Computed values

We ran r2SCAN+rVV10 on C₁₀H₂₀CaN₂O₈S₂ (P-1) and found that its V/N is 9.0 Å3/atom. Measurements on it find a volume of 9.52 Å³/atom (293 K, diffraction). We ran r2SCAN on ordered Zr₀.₇₅Ti₀.₂₅ (P6₃/mmc) and found that its V/N is 21.9 Å3/atom. We ran r2SCAN on InAg₆Ba₂ (P-3m1) and found that its V/N is 25.0 Å3/atom. When C₂H₅N₄O₃PZn (P2₁/c) is calculated with r2SCAN+rVV10, the V/N is 10.8 Å3/atom. As measured, C2H5N4O3PZn (P21/c) has a volume of 11.30 Å³/atom (298 K, diffraction).